DFT results

[rVV10] PbCdS2 (P4/mmm), using the SnCdS2 cell parameters: nearest-neighbor distance averaged over all atoms = 2.853 angstrom, mean bond length between the Pb site and its 6 nearest neighbours = 2.854 angstrom
[LDA] indium antimonide-I, +1.5% equibiaxial strain in (001): atomic volume = 34.1 Å3/atom [lab value: unstrained InSb (F-43m): volume 33.85 Å³/atom (diffraction)]
[rigid-ion Morse (force field)] GeSiO4 (I-4) (remark: doubtful): atomic volume = 18.9 Å3/atom
[EAM (force field)] Fe7Co (Cmmm): atomic volume = 11.6 Å3/atom
[PBEsol] AgInTe2 (P4/mmm): atomic volume = 26.1 Å3/atom [lab value: AgInTe2 (I-42d): volume 33.02 Å³/atom (diffraction)]
[PBE] CsSnClI2 (Pmmm), -0.5% uniaxial strain along [010]: longest Cl–neighbour distance in the first coordination sphere = 2.753 angstrom
[PBE] KScTi2O6 (I-42m): electron effective mass = 1.34 m0
[LDA] SbTaS4 (Cm): theoretical band gap = 0.00 eV
[PBE] AlYO3 (P3m1): theoretical smallest direct gap = 3.057 eV
[PBE0@PBE] Mg3CdZn2Te6 (P3m1): theoretical smallest direct gap = 2.651 eV
[PBE] Zn2SnGeO6 (R3), +0.75% equibiaxial strain in (0001): atomic volume = 11.2 Å3/atom
[PBEsol] Be2ZnCdO4 (Pm), -1% uniaxial strain along [100]: longest Be–neighbour distance in the first coordination sphere = 1.756 angstrom, strain averaged over the two transverse directions = 0.257 %
[PBEsol] Ti7C3N4 (I4mm), +3% biaxial strain in the (001) plane: lattice parameter a = 3.089 angstrom, unit-cell parameter c = 29.37 angstrom, crystallographic density D_x = 5.063 g/cm³, nearest-neighbor distance averaged over all atoms = 2.088 angstrom, smallest first-neighbour distance of titanium = 2.071 angstrom, longest Ti–neighbour distance in the first coordination sphere = 2.184 angstrom
[RPBE+D3] lithium thiophosphate (I-42m), under uniaxial strain of +1% in the [110] direction: E_strain = 0.103 meV per atom, tension-positive uniaxial stress = 0.212 GPa
[r2SCAN] LaMn2Ag3 (P6/mmm): total magnetic moment per atom = 1.30 μB per atom
[GFN1-xTB (tight binding)] cubic indium nitride: atomic volume = 17.4 Å3/atom [lab value: InN (P63mc): volume 15.39 Å³/atom (diffraction)]